Calculations on copper iron antimonide (Cu3FeSb2) [P4mm, tetragonal] with MACE-MPA-0 (machine-learned potential) (remark: without LO-TO splitting) yield a maximum zone-center phonon frequency (no LO-TO splitting) of 179 cm⁻¹.
With DFT (LDA), we obtain for As1 C1 K1 O1 [R3m, rhombohedral] (remark: without LO-TO splitting) a maximum zone-center phonon frequency (no LO-TO splitting) of 1753 cm⁻¹.
With DFT (PBE), we obtain for cadmium zinc oxide (CdZnO2) [R3m, rhombohedral] (remark: without LO-TO splitting) a maximum zone-center phonon frequency (no LO-TO splitting) of 511 cm⁻¹.
Calculations on C1 Mo1 N2 Ru2 [P3m1, trigonal] with PET-MAD-S 1.6 (machine-learned potential) (remark: without LO-TO splitting) yield a maximum zone-center phonon frequency (no LO-TO splitting) of 618 cm⁻¹.
With MACE-MPA-0 (machine-learned potential), we obtain for Y2InN3 [P-3m1] (remark: without LO-TO splitting) a maximum zone-center phonon frequency (no LO-TO splitting) of 504 cm⁻¹.
In the lab, SiO2 (P41212) shows a highest zone-centre phonon of 1196 cm⁻¹ (powder, infrared spectroscopy). Calculations on α-cristobalite SiO2 [P41212] with non-SCC DFTB (tight binding) (remark: without LO-TO splitting) yield a maximum zone-center phonon frequency (no LO-TO splitting) of 1179 cm⁻¹.
With DFT (PBEsol), we obtain for L10 FeNi [P4/mmm, tetragonal] (remark: without LO-TO splitting) a maximum zone-center phonon frequency (no LO-TO splitting) of 301 cm⁻¹.
Calculations on SMoO6 [P21/m] with SevenNet-l3i5 (machine-learned potential) (remark: without LO-TO splitting) yield a maximum zone-center phonon frequency (no LO-TO splitting) of 1217 cm⁻¹.
With MACE-MPA-0 (machine-learned potential), we obtain for indium aluminum antimonide (In2AlSb3) [Imm2, orthorhombic] (remark: without LO-TO splitting) a maximum zone-center phonon frequency (no LO-TO splitting) of 291 cm⁻¹.
Calculations on cadmium aluminum thallium telluride (CdAlTlTe4) [I-4, tetragonal] with SevenNet-l3i5 (machine-learned potential) (remark: without LO-TO splitting) yield a maximum zone-center phonon frequency (no LO-TO splitting) of 288 cm⁻¹.
With PET-OMat-S (machine-learned potential), we obtain for Zr3NiSi4 [Pm] (remark: without LO-TO splitting) a maximum zone-center phonon frequency (no LO-TO splitting) of 405 cm⁻¹.
Calculations on Re [P6_3/mmc, hexagonal] with PET-MAD-S 1.6 (machine-learned potential) (remark: without LO-TO splitting) yield a maximum zone-center phonon frequency (no LO-TO splitting) of 154 cm⁻¹.
With SevenNet-0 (machine-learned potential), we obtain for intermetallic Ir2PtNiAl4 [Pm, monoclinic] (remark: without LO-TO splitting) a maximum zone-center phonon frequency (no LO-TO splitting) of 333 cm⁻¹.
Calculations on lithium tin molybdenum oxide (Li2SnMoO6) [R3, rhombohedral] with CHGNet 0.3.0 (machine-learned potential) (remark: without LO-TO splitting) yield a maximum zone-center phonon frequency (no LO-TO splitting) of 684 cm⁻¹.
Measurements on TiO2 (rutile, P42/mnm) find a highest zone-centre phonon of 826 cm⁻¹ (B2g, highest Raman-active mode). With DFT (PBE), we obtain for titanium oxide (TiO2) [Fd-3m, cubic] (remark: without LO-TO splitting) a maximum zone-center phonon frequency (no LO-TO splitting) of 970 cm⁻¹.
Calculations on gallium aluminum arsenide (Ga4Al3As7) [R3m, rhombohedral] (R3m-type order, 14% pairs of dissimilar atoms) with PET-MAD-S 1.6+D3(BJ) (machine-learned potential) (remark: without LO-TO splitting) yield a maximum zone-center phonon frequency (no LO-TO splitting) of 389 cm⁻¹.
Calculations on Ga5SbP4As2 [Cm] with PET-OMat-S (machine-learned potential) (remark: without LO-TO splitting) yield a maximum zone-center phonon frequency (no LO-TO splitting) of 352 cm⁻¹.
Calculations on intermetallic PdFePtNi [Pmmm, orthorhombic] with SevenNet-l3i5 (machine-learned potential) (remark: without LO-TO splitting) yield a maximum zone-center phonon frequency (no LO-TO splitting) of 206 cm⁻¹.
With DFT (PBE), we obtain for matlockite-type SrFCl [P4/nmm, tetragonal] (remark: without LO-TO splitting) a maximum zone-center phonon frequency (no LO-TO splitting) of 298 cm⁻¹.
With EAM (force field), we obtain for intermetallic Fe6CoPt [Amm2, orthorhombic] (remark: without LO-TO splitting) a maximum zone-center phonon frequency (no LO-TO splitting) of 326 cm⁻¹.
With MACE-MPA-0+D3(BJ) (machine-learned potential), we obtain for SnGe2SiO8 [Cmm2] (remark: without LO-TO splitting) a maximum zone-center phonon frequency (no LO-TO splitting) of 846 cm⁻¹.
In the lab, ZnCO3 (R-3c) shows a highest zone-centre phonon of 1408 cm⁻¹ (powder, Raman). With DFT (PBEsol), we obtain for smithsonite (ZnCO3) [R-3c] (remark: without LO-TO splitting) a maximum zone-center phonon frequency (no LO-TO splitting) of 1404 cm⁻¹.
With MACE-MPA-0 (machine-learned potential), we obtain for intermetallic RhCoAl2 [P4/mmm, tetragonal] (-0.75% uniaxial strain parallel to [100]) (remark: without LO-TO splitting) a maximum zone-center phonon frequency (no LO-TO splitting) of 358 cm⁻¹.
Calculations on S1 Te1 Zn2 [P3m1, trigonal] (under 1.5 GPa) with DFT (PBE) (remark: without LO-TO splitting) yield a maximum zone-center phonon frequency (no LO-TO splitting) of 291 cm⁻¹.
Calculations on Ga2 Ge1 Mg1 N4 [I-4, tetragonal] with PET-OMat-S (machine-learned potential) (remark: without LO-TO splitting) yield a maximum zone-center phonon frequency (no LO-TO splitting) of 667 cm⁻¹.
With vdW-DF-cx, we obtain for magnesium zinc oxide (MgZn2O3) [P3m1, trigonal] (remark: without LO-TO splitting) a maximum zone-center phonon frequency (no LO-TO splitting) of 591 cm⁻¹.
Calculations on NaSn3 [Pm-3m] (+2.4% uniaxial strain along [001]) with MACE-MPA-0 (machine-learned potential) (remark: without LO-TO splitting) yield a maximum zone-center phonon frequency (no LO-TO splitting) of 152 cm⁻¹.
Calculations on Ge1 Pb1 Sn2 [P3m1, trigonal] with SevenNet-0 (machine-learned potential) (remark: without LO-TO splitting) yield a maximum zone-center phonon frequency (no LO-TO splitting) of 189 cm⁻¹.
With PBEsol+D3(BJ), we obtain for Cu1 Ga1 S1 Te1 [R3m, rhombohedral] (+2% uniaxial strain parallel to [0001]) (remark: without LO-TO splitting) a maximum zone-center phonon frequency (no LO-TO splitting) of 383 cm⁻¹.
Calculations on Ba3Au2O6 [I4/mmm] with DFT (PBEsol) (remark: without LO-TO splitting) yield a maximum zone-center phonon frequency (no LO-TO splitting) of 559 cm⁻¹.
As measured, Si0.5Ge0.5 (diamond-type random alloy, Fd-3m) has a highest zone-centre phonon of 490 cm⁻¹ (film, 300 K, Raman scattering). Calculations on Ge1 Si1 [Pmna, orthorhombic] ((001)-plane biaxial strain: -3%) with DFT (LDA) (remark: without LO-TO splitting) yield a maximum zone-center phonon frequency (no LO-TO splitting) of 509 cm⁻¹.
With EAM (force field), we obtain for intermetallic CoAl5 [R-3c, rhombohedral] (remark: without LO-TO splitting) a maximum zone-center phonon frequency (no LO-TO splitting) of 388 cm⁻¹.